Computed values

According to LDA (VWN), a 2D sheet of ordered WSe1.5Te0.5 has a calculated electronic band gap of 1.40 eV.

At the EAM (force field) level, tetragonal Ni6PdFe (P4/mmm, #123) ((001)-plane biaxial strain: +4.5%) shows an average volume per atom of 11.8 A^3/atom.

According to PET-OMat-S+D3(BJ) (machine-learned potential), tetragonal ZnCd6S7 (I-4m2, #119) ((110)-plane biaxial strain: -2%) has an average volume per atom of 24.0 A^3/atom.

According to PBE, γ-magnesium dihydride ((001)-plane biaxial strain: -2%) (remark: without LO-TO splitting) has a highest optical phonon frequency at Γ of 1499 cm-1.

According to PET-OMat-S (machine-learned potential), rock-salt SnSb (Fm-3m) has an incompressibility of 48 GPa.

At the GFN1-xTB (tight binding) level, rhombohedral ordered Sn0.2Si0.3Ge0.5 (R3m, #160) (shear strain of +4.5% between the [010] and [001] directions) shows an E(ε) − E(0) of 4.320 meV/atom and a tangential stress of 1.225 GPa.

According to PBEsol, monoclinic CuAgLiTe2 (C2/m, #12) has an average volume per atom of 25.4 A^3/atom.

According to PBEsol, trigonal ordered Ga0.5Al0.5As0.5Sb0.5 (P3m1, #156) ((0001)-plane biaxial strain: +1%) has an average volume per atom of 26.1 A^3/atom.

According to PBE+rVV10L+U, shandite-type Sn2Co3S2 ((0001)-plane biaxial strain: +0.5%) has a magnetic moment of 0.43 μ_B/atom. In the lab, unstrained Sn2Co3S2 (shandite, R-3m) shows a saturation moment per atom of 0.12 μB (single crystal, 5 K, VSM hysteresis loop with fit).

At the revPBE level, hexagonal Zn2PI (P-6m2, #187) shows a heat of formation of -0.05 eV per atom.

According to PBEsol, cubic yttrium(III) oxide (Ia-3, #206) ((001)-plane biaxial strain: -1%) has an electron band mass of 0.53 m_0.

According to Stillinger-Weber (force field), trigonal HgCd5S5Se (P3m1, #156) has a shear modulus (VRH average) of 36.40 GPa, a Young's modulus E in the Hill approximation of 91.06 GPa, an elastic tensor component C11 of 111.7 GPa, an elastic tensor component C12 of 37.31 GPa, an elastic tensor component C13 of 33.36 GPa and an elastic tensor component C33 of 116.5 GPa.

At the r²SCAN+SOC level, orthorhombic TaHfSi2 (Pmm2, #25) (at 2.5 GPa) shows a calculated electronic band gap of 0.00 eV.

At the r²SCAN level, trigonal Zn2CdMg3O6 (P3m1, #156) shows an average volume per atom of 12.5 A^3/atom.

At the PBEsol level, monoclinic Bi2Sn2Ni3 (C2/m, #12) ((010)-plane biaxial strain: -1%) shows an E(ε) − E(0) of 1.562 meV/atom and a mean in-plane normal stress in the tension-positive convention of -1.373 GPa.

According to PBE, orthorhombic AuNi2Ir (Pmmm, #47) (at 1.5 GPa) has a longest Ir–neighbour distance in the first coordination sphere of 2.783 angstrom and a relative volume variation of -0.755 %.